Formula; Space group; System; Method; Result; measured
Pb2Pt4Si (001) surface; I4/mmm; -; PET-MAD, on a structure that it relaxed and DFT didn't; "energy of adsorption of COOH from a machine-learning force field (MLFF) at the MLFF-relaxed geometry 0.34 eV; energy of adsorption of HCOO from a machine-learning force field (MLFF) at the MLFF-relaxed geometry -0.78 eV; ΔE_COOH* − ΔE_HCOO* (ML potential, geometry relaxed with the same potential) 1.12 eV"; -
ZnMoO4·H2O; Fddd; -; r2SCAN meta-GGA; ΔEf -1.61 eV per atom; -
InSn2Te4; R-3m; -; r2SCAN+rVV10; "mass density 6.47 g cm⁻³; decomposition energy ΔEd (compound minus competing phases) -2 meV atom⁻¹; atomization energy per atom 3.12 eV per atom; D(EF) 0.33 per eV per atom"; -
TlIF6; R-3; -; vdW-DF-cx; "mass density 5.21 g cm⁻³; decomposition energy ΔEd (compound minus competing phases) -10 meV atom⁻¹"; -
Ni2LaSrN2 (010) surface; Pmn2_1; no spin; r2SCAN meta-GGA; γ_surf 0.66 J/m^2; -
Cs3C8 (0001) surface; R-3m; another cut; r2SCAN+rVV10; γ_surf 0.15 J/m^2; -
Ru2LuSi2; I4/mmm; -; r2SCAN+rVV10; mean atomic volume 16.0 A^3/atom; volume = 16.11 Å³/atom (diffraction)
SrB4O7 (110) surface; Pmn2_1; -; r2SCAN meta-GGA; γ_surf 1.09 J/m^2; -
Zn3Tl2S4; Ibam; -; r2SCAN meta-GGA; total magnetic moment per atom 0.00 μ_B/atom; -
SiO2: α-quartz with 1 C and 3 N added, and 2 O removed, structure 35a03a; -; -; our DFT code (PBEsol); energy relative to the starting structure 2.31 eV; -
silicon pair defect in GaN; -; -; VASP (PBE+U); "trap energy measured from the top of the valence band 1.107 eV; barrier to non-radiative hole capture 0.576 eV; log10 of the capture coefficient for holes -12.2 cm³/s; photoluminescence energy 1.88 eV"; -
H3CO–Si–CH2–Si–CH3 dimers; -; -; VASP (PBE, initial state); Si 2p core-level shift of the right atom -0.06 eV; -